Calculations on trigonal Sc3Fe5Co (space group P-3m1) with r2SCAN meta-GGA yield a volume of 14.5 Å³/atom.
Calculations on tetragonal KY(C2O4)2·4H2O (space group I41/a) with r2SCAN+rVV10 yield a volume of 10.9 Å³/atom.
Calculations on tetragonal VBO4 (space group I-4) with r2SCAN+U yield a volume of 13.9 Å³/atom.
Calculations on CaCu6O8 (space group C2/m) with r2SCAN+U+rVV10 yield a volume of 11.2 Å³/atom.
With r2SCAN meta-GGA, we obtain for trigonal NaSc2Ti4Nb4N11 (space group P-3m1) a volume of 10.5 Å³/atom.
Calculations on orthorhombic Cs4Be3As2S2 (space group Cccm) with HSEsol yield a volume of 27.3 Å³/atom.
With r2SCAN+U, we obtain for triclinic Cu3MoO4 (space group P-1) a volume of 12.4 Å³/atom.
Calculations on Pb2Mn5O12 (space group P-1) with r2SCAN+rVV10 yield a volume of 12.9 Å³/atom.
With r2SCAN meta-GGA, we obtain for tetragonal Ag2CdO4 (space group I41/amd) a volume of 14.4 Å³/atom.
With r2SCAN meta-GGA, we obtain for trigonal CaMg2Be2Mo2N6 (space group P-3m1) a volume of 9.3 Å³/atom.
With r2SCAN meta-GGA, we obtain for La3Cu4Si4 (space group Immm) a volume of 19.4 Å³/atom.
With r2SCAN meta-GGA, we obtain for Ba5Ta24SiO66 (space group P1) a volume of 13.4 Å³/atom.
Calculations on orthorhombic La3BiO4Se3 (space group Amm2) with r2SCAN meta-GGA yield a volume of 20.8 Å³/atom.
Calculations on monoclinic NaLa7Bi7IO32 (space group P2) with r2SCAN meta-GGA yield a volume of 14.7 Å³/atom.
Calculations on monoclinic FeSbO4 (space group P2/c) with HSE06 hybrid DFT yield a volume of 10.8 Å³/atom.
Calculations on Ba6ScAl4IrO15 (space group Pc) with r2SCAN meta-GGA yield a volume of 14.7 Å³/atom.
Calculations on In2TiO5 (space group Pnma) with r2SCAN+rVV10 yield a volume of 12.2 Å³/atom.
With r2SCAN meta-GGA, we obtain for V3Re4N6 (space group P-6m2) a volume of 9.8 Å³/atom.
Calculations on monoclinic Sr2HfTiO6 (space group P21/c) with r2SCAN+U yield a volume of 12.8 Å³/atom.
With r2SCAN+U, we obtain for cubic CeV2O7 (space group Pa-3) a volume of 19.9 Å³/atom.
With r2SCAN meta-GGA, we obtain for tetragonal Lu2Ge2O7 a volume of 12.6 Å³/atom. In experiments on it, the volume is 12.43 Å³/atom (diffraction).
With r2SCAN+rVV10, we obtain for cubic RaZrO3 (space group Pm-3m) a volume of 15.2 Å³/atom.
With r2SCAN meta-GGA, we obtain for Ag3VSe4 (space group P-43m) a volume of 29.2 Å³/atom.
With r2SCAN meta-GGA, we obtain for rhombohedral Mg2ScAlO5 (space group R3m) a volume of 11.0 Å³/atom.
With r2SCAN+D4, we obtain for 1T-ZrS2 (space group P-3m1) a volume of 23.2 Å³/atom.
With r2SCAN meta-GGA, we obtain for orthorhombic Ac2Ti2O7 (space group Cmc21) a volume of 13.3 Å³/atom.
With r2SCAN meta-GGA, we obtain for rhombohedral Au3GaAl8 (space group R3m) a volume of 18.4 Å³/atom.
Calculations on tetragonal Pb2CdZnBr8 (space group I-4) with r2SCAN+rVV10 yield a volume of 30.3 Å³/atom.
Calculations on orthorhombic W2NiRu (space group Pmmn) with revTPSS yield a volume of 13.7 Å³/atom.
With r2SCAN meta-GGA, we obtain for ScTaN (space group P4/nmm) a volume of 14.2 Å³/atom.
Calculations on pyrochlore Y2Ti2O7 with DFT (PBEsol) yield a volume of 11.5 Å³/atom. When it is measured, the volume is 11.70 Å³/atom (293 K, diffraction).
Calculations on hexagonal TaW7C8 (space group P-6m2) with r2SCAN meta-GGA yield a volume of 10.5 Å³/atom.